Calculated properties

| compound | symmetry | system | measured | theory | remark | result |
|---|---|---|---|---|---|---|
| K₄As₃ | Cmcm | - | - | DFT-PBE | - | mean atomic volume 34 Å3/atom |
| In₂CuSn | C2/m | under an applied pressure of 0.5 GPa | - | DFT-PBEsol | - | unit-cell edge length a 5.715 Å; b lattice parameter 3.329 Å; c-axis length 9.501 Å; volumetric mass density 7.869 g cm⁻³; average distance from each atom to its closest neighbor 2.799 Å |
| WAl | Cmmm | - | - | PET-OMAD-S (machine-learned potential) | - | heat of formation 0.0 eV/atom |
| NaFeF₃ | Cmcm | - | - | WC | doubtful: it includes the strain energy of another functional's geometry | heat of formation -2.2 eV/atom |
| HfZrGeO₆ | P3m1 | - | - | DFT-PBEsol | - | hole effective mass (harmonic mean over directions) 0.976 m0 |
| Ti₂PtPdSi₄ | Pm | - | - | TPSS | - | heat of formation -0.5 eV/atom |
| SnPb3Se4 | Cmmm | -1.5% biaxial strain in the (001) plane | - | DFT-PBE | - | energy relative to the unstrained structure 3.817 meV atom⁻¹; half-trace of the in-plane stress tensor (compression negative) -1.383 GPa |
| NbMo₂CN₂ | P3m1 | strained +4.5% in shear between [0001] and [112̄0] | - | DFT-r2SCAN | - | electronic density of states near the Fermi level (within about 0.2 eV) 0.311 states/eV per atom |
| Li4SrSe2Br2 | P4/mmm | - | - | DFT-PBE | - | hole effective mass (harmonic mean over directions) 0.810 m0 |
| ZrVSiGe | Pmm2 | at 10 GPa | - | DFT-PBEsol | - | electronic density of states near the Fermi level (within about 0.2 eV) 0.517 states/eV per atom |
| Sc₂GaAlS₆ | R3 | - | - | DFT (LDA) | - | heat of formation -1.5 eV/atom |
| rocksalt TaC | Fm3̄m | ε_[111] = -1%, uniaxial | - | PET-MAD-S 1.6 (machine-learned potential) | - | energy relative to the unstrained structure 0.827 meV atom⁻¹; σ (uniaxial, tension positive) -2.336 GPa |
| Ga3AlO6 | Cm | +3% shear strain between [100] and [010] | - | DFT-PBE | doubtful | hole effective mass (harmonic mean over directions) 3.402 m0 |
| Co₃NiSi₈ | C2/m | (001)-plane biaxial strain: -1% | - | GFN1-xTB (tight binding) | - | energy relative to the unstrained structure 1.351 meV atom⁻¹; half-trace of the in-plane stress tensor (compression negative) -1.608 GPa |
| MgHfFe₂Pt₂ | Imm2 | (001)-plane biaxial strain: +1% | - | MACE-MPA-0 (machine-learned potential) | - | mean atomic volume 16 Å3/atom |
| Ga₂Al₃P₃As₂ | Cm | (100)-plane biaxial strain: -4.5% | - | DFT-PBE | - | unit-cell edge length a 13.16 Å; b lattice parameter 3.782 Å; c-axis length 9.261 Å; volumetric mass density 3.734 g cm⁻³; average distance from each atom to its closest neighbor 2.346 Å; shortest Al nearest-neighbour distance 2.331 Å |
| Sr3Zr2TiO9 | Cmmm | - | - | DFT-PBEsol | - | hole effective mass (harmonic mean over directions) 1.396 m0 |
| HfTiTa2O8 | C222 | - | - | vdW-DF-cx | doubtful | electronic density of states near the Fermi level (within about 0.4 eV) 0.434 states/eV per atom; near-E_F spin polarization 62.75 % |
| Al₂NP | P6̄m2 | - | - | PBE+D2 | - | mean atomic volume 19 Å3/atom |
| CrPO₅ | P4/n | at the lattice parameters of MoPO₅ | - | vdW-DF-cx | - | maximum site-projected spin moment 0.943 Bohr magnetons |
| Cr2MoO9 | P4/mmm | - | - | DFT (LDA) | - | heat of formation -1.8 eV/atom |
| Pb₂ZnSeTe₂ | P3m1 | - | - | revTPSS | - | m_e* 0.20 m0 |
| FeVO4 | F222 | - | FeVO4 (Cmcm): volume = 11.86 Å³/atom (diffraction) | DFT-PBE | - | mean atomic volume 11 Å3/atom |
| Pb₂ZrSnO₆ | Pmm2 | +1% biaxial (001) strain at constant perpendicular cell length | - | DFT-PBE | - | hole effective mass (harmonic mean over directions) 0.713 m0; energy relative to the unstrained structure 2.517 meV atom⁻¹; half-trace of the in-plane stress tensor (compression negative) 2.906 GPa |